Simulation summary

Q: What does r2SCAN+U give for Cs5NiO4 (space group Pbca) (remark: the magnetic order is undecided)?
A: The max. atomic moment is 1.85 μB, the magnetization is 0.13 T and the ferromagnetic stabilization energy relative to the lowest competing magnetic order is 0.0 meV per magnetic atom.

Q: What does r2SCAN give for C2 Mo1 N1 Ti2 (space group R3̄m, No. 166)?
A: The relative spread of the superconducting gap over the Fermi surface (r2SCAN, with any SOC correction) is 127 %, the clean-limit London penetration depth (r2SCAN, with any spin-orbit correction) is 95 nm, the r2SCAN superconducting coherence length in the clean limit, including any spin-orbit correction is 193 nm, the electron–phonon coupling constant times mean square phonon energy (r2SCAN, including any spin–orbit correction) is 757 meV² and the r2SCAN logarithmically averaged phonon energy ħω_log, with the spin-orbit coupling correction if any is 31.2 meV.

Q: What does Boltzmann transport with scattering in proportion to the density of states (r2SCAN's bands fitted to HSE06's, with spin-orbit coupling) give for BiCuTe2 (space group R3m) (temperature: 300, bands: hse06)?
A: The S (undoped, T = 300 K, τ⁻¹ ∝ DOS) is -90 μV K⁻¹.

Q: What does r2SCAN+rVV10 give for MgCdTeSe (space group R3m)?
A: The calculated density is 4.69 g/cm³, the formation energy ΔEcp relative to the most competing phases is 72 meV/atom and the atomization energy per atom is 3.01 eV per atom.

Task: estimate the HSE06 result for S1 Se3 (space group P3₁21, No. 152).
Answer: calculated E_gap 2.2 eV

Q: What does r2SCAN give for B1 Ga1 P2 (space group I4̄2d, No. 122)?
A: The ΔEf is -0.4 eV per atom.

Task: estimate the HSE06 result for Ir1 O3 Sr1 (space group Cmcm, No. 63).
Answer: calculated E_gap 0.8 eV
As measured, Ir1 O3 Sr1 (Pnma) has a band gap of 0 eV (a metal, no gap).

Task: estimate the an independent-particle absorption spectrum (r2SCAN+U) result for Ba2CuWO6 (space group I4/mmm).
Answer: maximum theoretical power conversion efficiency (PCE) of a solar absorber layer 100 nm thick 12.8 %

Task: estimate the phonons at Γ and the response to a field (r2SCAN+rVV10) result for Ge1 Sb1 Se1 (space group Pnna, No. 52) (temperature: 600, bands: hse06, carriers: electrons, doping: 19).
Answer: DC dielectric constant specified in the AMSET settings 13.4 and effective POP energy 11 meV

Task: estimate the r2SCAN result for Mg4Ta2WO12 (space group R-3).
Answer: ΔEf -2.9 eV per atom

Q: What does r2SCAN+rVV10 give for Bi4 Pb7 Se13 (space group C2/m, No. 12)?
A: The BTE-calculated LTC along the a axis at 300 K using r2SCAN is 0.63 W/m·K, the lattice thermal conductivity along the b axis at 300 K (BTE, r2SCAN) is 0.94 W/m·K, the κL along c at 300 K (r2SCAN-BTE) is 0.37 W/m·K, the thermal-conductivity-weighted median phonon mean free path at 300 K from r2SCAN BTE calculations is 9.4 nm, the directionally averaged lattice thermal conductivity κl at 300 K for a monoisotopic composition (Peierls–Boltzmann equation, r2SCAN) is 0.65 W/m·K and the r2SCAN BTE 4ph share of heat-carrying phonon scattering at T = 300 K is 12.1 %.

Task: estimate the PBEsol result for Cd2 La1 P3 Zn1 (space group Cmcm, No. 63).
Answer: B0 65 GPa

Q: What does r2SCAN give for the Au2 Ba1(202̄1) surface (space group P6/mmm, No. 191)?
A: The work function Φ is 3.2 eV.

Q: What does r2SCAN+U give for Ti2Ta6O11 (space group P-3m1)?
A: The volume is 12 Å3/atom.

Task: estimate the r2SCAN result for the rock-salt zirconium nitride(100) surface.
Answer: surface energy 1.6 J m-2

Task: estimate the r2SCAN+rVV10 result for the (210) surface of (C2H6)(CH4)(HCl)2(PBrF2) (space group P1).
Answer: surface energy 0.1 J m-2

Q: What does PBEsol give for Hg1 O2 Sc1 (space group R3̄m, No. 166)?
A: The B0 is 115 GPa.

Q: What does r2SCAN+U give for LiCo4GaO8 (space group R-3m)?
A: The a-axis lattice thermal conductivity κ_lat at 300 K (r2SCAN+U, phonon BTE) is 59.92 W/m·K, the lattice thermal conductivity along the b axis at 300 K (BTE, r2SCAN+U) is 59.92 W/m·K, the r²SCAN+U Boltzmann transport lattice thermal conductivity κ_lat along [001] at 300 K is 60.43 W/m·K, the largest principal value of the r2SCAN+U BTE lattice thermal conductivity tensor at 300 K is 60.43 W/m·K, the mean free path at which the normalized cumulative κph reaches 0.5 at 300 K in r²SCAN+U BTE calculations is 249.4 nm and the κl,avg (300 K, isotopically pure, BTE, r²SCAN+U) is 60.89 W/m·K.

Q: What does PBEsol give for As1 In8 O8 (space group Fm3̄m, No. 225)?
A: The G is 19 GPa and the Young's modulus of elasticity is 53 GPa.

Q: What does Slack's formula on r2SCAN's elastic constants give for N2 Th1 Zn1 (space group R3̄m, No. 166)?
A: The phonon thermal conductivity at T = 300 K (Slack model) is 3.0 W/m·K.

Q: What does rev-vdW-DF2 give for Cl₂O (dichlorine oxide) (space group Imm2, No. 44)?
A: The ΔEf is 0.1 eV per atom.

Q: What does r2SCAN give for As5 Cu1 Fe4 Nb2 Ti3 (space group I4̄m2, No. 119)?
A: The net spin moment is 0.0 μ_B/atom.

Task: estimate the HSE06 result for Pb1 Pt1 Se3 (space group R3̄, No. 148).
Answer: calculated smallest direct gap 0.72 eV

Q: What does r2SCAN with independent particles and HSE06's gap give for Al1 As4 Cu1 Ge1 Si1 (space group I4̄, No. 82) (gap: HSE06, wavelength: 193, thickness: 500)?
A: The polarization-dependent absorption edge shift is 0.08 eV, the abs. coeff. (193 nm) is 173.47 per μm, the maximum theoretical power conversion efficiency (PCE) of a solar absorber layer 500 nm thick is 23.4 % and the high-frequency dielectric constant ε∞ in the independent-particle approximation is 12.07.